At the SevenNet-0 (machine-learned potential) level, Ag2In2SeSTe2 (space group P1) shows a lowest optical phonon frequency at Γ (imaginary shown as negative) of 31.06 cm⁻¹.
At the mTASK level, CaHfN2 (space group I-42d) shows a mh* (harmonic average over directions) of 1.377 m_0.
At the SevenNet-l3i5 (machine-learned potential) level, La2Ni3Ge (space group P-6m2) shows an elastic constant C44 of 16.45 GPa, a Poisson's ratio (Hill) of 0.419, a polycrystalline P-wave velocity of 3.952 km/s, a speed of sound (shear waves, polycrystal) of 1.477 km/s and an elastic-constant Debye temperature TD of 183.6 K.
According to vdW-DF2, ordered GaSe0.5S0.5 (space group P3m1) (uniaxial strain ε = +1.5% along [1-100]) (remark: without LO-TO splitting) has a highest-frequency Γ mode without LO–TO splitting of 296 cm⁻¹. When unstrained GaSe0.5S0.5 (alloy, layered hexagonal, P63/mmc) is measured, the highest zone-centre phonon is 340 cm⁻¹ (Raman spectroscopy).
At the r²SCAN level, PbMgC2O6 (space group R-3) shows a formation enthalpy of -1.88 eV atom⁻¹.
At the PET-OMat-S (machine-learned potential) level, MgAu2Al (space group P4/mmm) shows a polycrystalline shear modulus in the Voigt-Reuss-Hill approximation of 23.80 GPa, a polycrystalline Young's modulus (Hill) of 65.78 GPa, an elastic constant C11 of 109.5 GPa, an elastic constant C12 of 86.71 GPa, an elastic constant C13 of 83.41 GPa and an elastic constant C33 of 108.0 GPa.
At the r²SCAN level, CsB2NbO6 (space group R-3m) shows a V/N of 14.3 A^3/atom. As measured, CsB2NbO6 (Pmn21) has a volume of 14.58 Å³/atom (diffraction).
At the r2SCAN+rVV10 level, Ni2CuAgC8N8 (space group Amm2) (remark: doubtful) shows a mh* (harmonic average over directions) of 3.107 m_0.
According to optB88-vdW, Ti2CdN (space group Cmcm) (in the Zr2CdN lattice) has a density of electronic states g(E) within roughly 0.2 eV on either side of the Fermi level of 0.807 states/eV per atom.
According to r²SCAN, CuGeAsTe (space group R3m) (remark: metallic, and in good metals electrons carry most of the heat; the lattice part leaves out scattering by electrons, so may be too high) has a Wiedemann–Franz electronic thermal conductivity at 300 K of 15.00 W/(m·K), a lowest optical phonon frequency at Γ (imaginary shown as negative) of 49.31 cm⁻¹, a lattice thermal conductivity at 300 K, averaged over x, y and z of 12.20 W/(m·K), a lattice thermal conductivity perpendicular to the c axis at 300 K of 12.45 W/(m·K), a phonon thermal conductivity along the c-axis at 300 K of 11.70 W/(m·K) and a directionally averaged lattice thermal conductivity at 300 K without isotope scattering of 12.60 W/(m·K).
At the r²SCAN level, PbCd2ZnSe4 (space group Pm) shows a formation enthalpy of -0.66 eV atom⁻¹.
At the rVV10 level, Pt2S2SeTe (space group P3m1) shows a density of electronic states g(E) within roughly 0.2 eV on either side of the Fermi level of 0.272 states/eV per atom, a polycrystalline shear modulus in the Voigt-Reuss-Hill approximation of 27.73 GPa, a polycrystalline Young's modulus (Hill) of 70.17 GPa, an elastic constant C11 of 152.2 GPa, an elastic constant C12 of 50.24 GPa and an elastic constant C13 of 34.78 GPa.
According to r2SCAN+rVV10, ordered MoS0.25Te1.75 (space group P3m1) (uniaxial strain ε = -2% along [0001]) has an E_strain of 1.505 meV atom⁻¹ and a σ (uniaxial, tension positive) of -1.036 GPa.
At the GGA-PBEsol level, KCuO (space group I4/mmm) (-1.5% (001) biaxial strain) shows an E_strain of 2.307 meV atom⁻¹ and an average in-plane normal stress (+ tensile, − compressive) of -1.322 GPa.
According to revTPSS, tetragonal zircon bismuth vanadate (+1.6% (001) biaxial strain) has an E_strain of 3.624 meV atom⁻¹ and an average in-plane normal stress (+ tensile, − compressive) of 2.744 GPa.
At the revTPSS level, vanadium diboride (VB2) (space group R-3m) shows a theoretical E_gap of 0.00 eV. Measurements on VB2 (P6/mmm) find a band gap of 0 eV (a metal, no gap).
At the HSE level, Pt2NiIn (space group P4/mmm) shows a V/N of 15.3 A^3/atom.
At the r2SCAN+D3(BJ) level, Sb2S2Te (space group R-3m) (-0.75% (0001) biaxial strain) shows a strain along the (0001) plane normal of 0.788 %.
According to r2SCAN+D3(BJ)-ATM, Zr3S5Te (space group P3m1) has a V/N of 24.2 A^3/atom.
According to r²SCAN, K2H6SiO6 (space group R-3) has a theoretical smallest direct gap of 5.768 eV.
At the SCAN+rVV10 level, orthorhombic tridymite (silica) (space group C2221) (uniaxial strain ε = +0.8% along [100]) shows an E_strain of 0.061 meV atom⁻¹ and a σ (uniaxial, tension positive) of 0.586 GPa.
According to r²SCAN, Ta2VMo3 (space group P4/mmm) (in the Ta2NbMo3 lattice) has a ρλ product along [001] of 8.137 10⁻¹⁶ Ω m².
At the optB88-vdW+U level, SrCuO6I (space group P312) (uniaxial strain ε = -0.75% along [1-100]) shows a magnetic moment per atom of 0.22 Bohr magnetons per atom.
At the GGA-PBEsol level, MgCdSTe (space group R3m) shows a formation enthalpy of -0.78 eV atom⁻¹.
According to PET-OMat-S (machine-learned potential), BeHgGe2As4 (space group I-42m) has a V/N of 23.2 A^3/atom.
According to HSE, TiMo3C2P2 (space group P3m1) has a formation enthalpy of -0.48 eV atom⁻¹.
At the evGW0@r2SCAN level, Ga4AlAs2Sb3 (space group Imm2) shows a theoretical smallest direct gap of 1.064 eV.
At the vdW-DF2 level, Y4SnN2S (space group P-6m2) shows a V/N of 20.6 A^3/atom.
According to r2SCAN+D3(BJ), NbVPt8 (space group Cmmm) has a density of electronic states g(E) within roughly 0.2 eV on either side of the Fermi level of 0.922 states/eV per atom.
At the PET-MAD-S 1.6 (machine-learned potential) level, PbSi3CGe3 (space group Pmm2) (+2.4% biaxial strain in the (100) plane) shows an E_strain of 11.96 meV atom⁻¹ and an average in-plane normal stress (+ tensile, − compressive) of 3.853 GPa.
According to HISS, TiNb2Si2C5 (space group R3m) (in the HfNb2Si2C5 lattice) has a density of electronic states g(E) within roughly 0.2 eV on either side of the Fermi level of 0.264 states/eV per atom.
At the r²SCAN level, chalcopyrite CdGeP2 (space group I-42d) (-1.5% uniaxial strain along [001], other dimensions held) shows a lowest optical phonon frequency at Γ (imaginary shown as negative) of 63.43 cm⁻¹.